{"formula": "Ti2N2O", "sg": "Cmc21", "xc": "DFT-r2SCAN", "E_form [eV per atom]": -2.04}
{"formula": "RbSb2", "sg": "C2/m", "xc": "HSE06@PBE", "calculated min. direct gap [eV]": 1.200}
{"formula": "ordered Sn0.25Ge0.75", "sg": "P-4m2", "xc": "GFN1-xTB (tight binding)", "V/N [Å3/atom]": 26.1}
{"formula": "MoO3-II", "sg": "P21/m", "xc": "rVV10", "ΔE (vs. P21/c phase) [meV per atom]": 25.72}
{"formula": "ZrSiC2", "sg": "P63mc", "case": "-2.25% uniaxial strain parallel to [0001]", "xc": "DFT-r2SCAN", "static εr": 17.3}
{"formula": "Si2C3", "sg": "I-4m2", "case": "applied [110]–[001] shear of +5.4%", "xc": "PET-OMAD-S (machine-learned potential)", "strain energy [meV per atom]": 19.47, "tangential stress [GPa]": 12.21}
{"formula": "NaYPd10", "sg": "P6/mmm", "xc": "DFT-PBEsol", "unit-cell edge length a [Å]": 5.212, "c lattice constant [Å]": 8.785, "theoretical density [g/cc]": 9.451, "mean NN distance [Å]": 2.692}
{"formula": "GeSi5N8", "sg": "I-4", "xc": "DFT-PBE", "calculated min. direct gap [eV]": 3.681}
{"formula": "CdZn3S3Se", "sg": "P3m1", "case": "+4.5% (0001) biaxial strain, out-of-plane dimension fixed", "xc": "PET-OMat-S (machine-learned potential)", "remark": "without LO-TO splitting", "highest Γ-point phonon frequency [1/cm]": 295}
{"formula": "sodium metaphosphate", "sg": "R-3c", "case": "(0001) plane strained biaxially by -1.5%", "xc": "DFT-r2SCAN", "strain perpendicular to the (0001) plane [%]": 1.251}
{"formula": "SnSSe", "sg": "R3m", "xc": "PBE+D3(BJ)", "near-Fermi-level density of states (DOS, window half-width ≈ 0.2 eV) [states/eV per atom]": 0.322, "⟨vF⟩ [10⁵ m/s]": 5.570, "elastic modulus C11 [GPa]": 107.6, "elastic modulus C12 [GPa]": 43.55, "elastic modulus C13 [GPa]": 32.49, "elastic modulus C33 [GPa]": 65.21}
{"formula": "KSrIn3P4", "sg": "P-43m", "xc": "MACE-MPA-0 (machine-learned potential)", "E_form [eV per atom]": -0.11}
{"formula": "InGa2P3", "sg": "I-4m2", "case": "-1.2% uniaxial strain parallel to [100]", "xc": "DFT-r2SCAN", "static εr": 11.9}
{"formula": "YSbTeSe", "sg": "R3m", "xc": "DFT-PBEsol", "V/N [Å3/atom]": 28.3}
{"formula": "In8Te4Se3S", "case": "sheet", "xc": "DFT-PBE", "hole effective mass (harmonic mean over directions) [m₀]": 0.230}
{"formula": "Ru2PtAg", "sg": "P3m1", "case": "under 12 GPa", "xc": "DFT-PBEsol", "near-Fermi-level density of states (DOS, window half-width ≈ 0.4 eV) [states/eV per atom]": 0.646}
{"formula": "SnSi2Ge3", "sg": "Imm2", "case": "uniaxial [010] strain of -3%, laterally clamped", "xc": "GFN1-xTB (tight binding)", "remark": "without LO-TO splitting", "highest Γ-point phonon frequency [1/cm]": 377}
{"formula": "TlGaSTe", "sg": "Fmmm", "case": "under 1 GPa", "xc": "DFT-r2SCAN", "near-Fermi-level density of states (DOS, window half-width ≈ 0.2 eV) [states/eV per atom]": 0.223}
{"formula": "Sc5Al2P7", "sg": "C2/m", "xc": "PET-OMAD-S (machine-learned potential)", "V/N [Å3/atom]": 17.6}
{"formula": "Sb2STe2", "case": "2D sheet", "xc": "DFT-PBEsol", "remark": "doubtful", "ionization energy [eV]": 5.72}
{"formula": "ordered Ga0.5In0.5Sb", "sg": "P3m1", "xc": "DFT (LDA)", "lowest zone-centre optic mode frequency (negative when imaginary) [1/cm]": 27.48}
{"formula": "PtTe", "sg": "P63/mmc", "xc": "SevenNet-0 (machine-learned potential)", "V/N [Å3/atom]": 22.3, "experiment": "volume 19.93 Å³/atom (diffraction)"}
{"formula": "perovskite barium metastannate", "xc": "DFT-PBE", "polycrystalline shear modulus in the Voigt-Reuss-Hill approximation [GPa]": 88.84, "Hill Young's modulus EH [GPa]": 218.0, "elastic modulus C11 [GPa]": 247.9, "elastic modulus C12 [GPa]": 75.74, "elastic modulus C44 [GPa]": 90.72, "Voigt-Reuss-Hill Poisson ratio ν_VRH": 0.227, "experiment": "shear modulus 99.9 GPa (ceramic, 298 K, 95% dense), Young's modulus 244 GPa (powder, ultrasonic pulse-echo), Poisson's ratio 0.22 (cubic, ceramic)"}
{"formula": "TiMo", "sg": "R-3m", "xc": "WC", "calculated energy band gap [eV]": 0.00}